Q: What does DFT-LDA give for face-centered cubic Ni?
A: The magnetic moment is 0.62 μB per atom.
Experiment gives it a saturation moment per atom of 0.606 μB (fcc, 0 K).

Q: What does PBE+U give for double perovskite Ho2NiRuO6?
A: The formation energy is -2.69 eV per atom.

Task: estimate the PBE+U result for Mg3GdNi8 (space group R3m).
Answer: magnetic moment 0.52 μB per atom

Q: What does MACE-MPA-0 (machine-learned potential) give for CrNbCSi (space group R3m)?
A: The shear modulus (Hill average) is 69.69 GPa, the Young's modulus (Hill average) is 183.3 GPa, the elastic constant C11 is 242.4 GPa, the elastic constant C12 is 117.4 GPa, the elastic constant C13 is 124.4 GPa and the elastic constant C33 is 271.6 GPa.

Q: What does GGA-PBEsol give for GeTi2O6 (space group C2)?
A: The volume is 16.7 Å³ per atom.

Task: estimate the DFT-LDA result for a sheet of SnBi2Te4.
Answer: calculated smallest direct gap 0.928 eV

Q: What does DFT-LDA give for MoSb2 (space group Pnnm)?
A: The density of states within about 0.2 eV of the Fermi level is 0.842 states/eV per atom.

Task: estimate the GGA-PBE result for Rb2WCl6 (space group Fm-3m) (at 2 GPa).
Answer: volume 26.1 Å³ per atom
In experiments on Rb2WCl6 (Fm-3m) at ambient pressure, the volume is 27.42 Å³/atom (293 K, diffraction).

Q: What does GGA-PBE give for Cs2Sn4Cl5Br5 (space group Cm)?
A: The shortest distance from Cs to its first shell of neighbours is 3.732 Å and the longest distance from Cs to its first shell of neighbours is 3.963 Å.

Task: estimate the GGA-PBE result for Al2B2N3P (space group P-6m2) (remark: doubtful).
Answer: density of states within about 0.2 eV of the Fermi level 0.099 states/eV per atom

Q: What does SevenNet-l3i5+D3(BJ) (machine-learned potential) give for GeCO4 (space group F-43m)?
A: The bulk modulus is 162 GPa.

Q: What does GGA-PBEsol give for TiCo (space group Pm-3m)?
A: The volume is 12.7 Å³ per atom.

Task: estimate the AM05 result for C11b MoSi2 (+2% isotropic strain within the (110) plane).
Answer: density of states within about 0.2 eV of the Fermi level 0.099 states/eV per atom

Task: estimate the r2SCAN meta-GGA result for GeSi7 (space group R3) (+1.6% isotropic strain within the (0001) plane).
Answer: volume 19.1 Å³ per atom

Q: What does r2SCAN meta-GGA give for Pb2ZrTiO6 (space group P4mm) (+2.4% isotropic strain within the (001) plane)?
A: The hole mass (harmonic mean over directions) is 0.596 m_e.

Q: What does GGA-PBEsol give for a sheet of PbCl2?
A: The calculated band gap is 2.91 eV.

Task: estimate the revPBE result for TiNbN2 (space group P-6m2) (at p = 2 GPa).
Answer: density of states within about 0.2 eV of the Fermi level 0.450 states/eV per atom and mean Fermi velocity 3.733 10⁵ m/s

Q: What does GGA-PBEsol give for a sheet of BiSbS3 (remark: doubtful)?
A: The electron affinity is 5.33 eV.

Task: estimate the GGA-PBEsol result for AlInGa2O6 (space group R3) (remark: doubtful).
Answer: hole mass (harmonic mean over directions) 1.592 m_e

Task: estimate the GGA-PBEsol result for Pb3C2Ge (space group Cmc2_1) (at p = 2 GPa).
Answer: longest distance from C to its first shell of neighbours 2.341 Å and change in volume -2.883 %

Q: What does PET-OMAD-S (machine-learned potential) give for MgCdZn2S4 (space group P3m1) (-1% uniaxial strain along [0001])?
A: The volume is 21.3 Å³ per atom.

Q: What does GFN1-xTB (tight binding) give for WMoS4 (space group Pm) (+0.5% isotropic strain within the (001) plane)?
A: The hole mass (harmonic mean over directions) is 0.745 m_e, the energy relative to the unstrained cell is 0.577 meV/atom and the mean in-plane stress, positive in tension is 1.056 GPa.

Task: estimate the DFT-LDA result for MnTiO4 (space group Cmmm) (+2.4% biaxial (100) strain at constant perpendicular cell length).
Answer: largest spin moment on one atom 2.514 μB, energy relative to the unstrained cell 20.70 meV/atom and mean in-plane stress, positive in tension 14.28 GPa

Q: What does PET-MAD-S 1.6 (machine-learned potential) give for Cd4SSe2Te (space group Pm) (-2% isotropic strain within the (001) plane)?
A: The energy relative to the unstrained cell is 4.787 meV/atom and the mean in-plane stress, positive in tension is -1.304 GPa.

Task: estimate the PET-MAD-S 1.6 (machine-learned potential) result for Ga4AlAs5 (space group I-4m2).
Answer: formation energy -0.48 eV per atom

Q: What does GLLB-SC give for ScIn2GaN4 (space group Cmmm) (+2.4% isotropic strain within the (001) plane)?
A: The calculated smallest direct gap is 0.937 eV.

Q: What does PET-OMat-S (machine-learned potential) give for WMo5N6 (space group C2/m)?
A: The bulk modulus is 348 GPa.

Q: What does GGA-PBE give for an atomically thin sheet of PbGeCTe (biaxially strained in plane by -2%) (remark: doubtful)?
A: The work function is 3.00 eV.

Q: What does GGA-PBE give for B3 AlAs (uniaxial [001] strain of +1.2%)?
A: The calculated smallest direct gap is 1.703 eV.
In the lab, unstrained AlAs (zincblende, F-43m) shows a smallest direct gap of 3.14 eV (300 K, transmission).

Task: estimate the SCAN result for wurtzite InSb.
Answer: volume 34.7 Å³ per atom
As measured, InSb (F-43m) has a volume of 33.85 Å³/atom (diffraction).

Task: estimate the vdW-DF-C09 result for BaPd2Sb2 (space group P4/mmm).
Answer: density of states within about 0.2 eV of the Fermi level 0.394 states/eV per atom

Task: estimate the WC result for MoCo3Ge4 (space group R3).
Answer: magnetic moment 0.09 μB per atom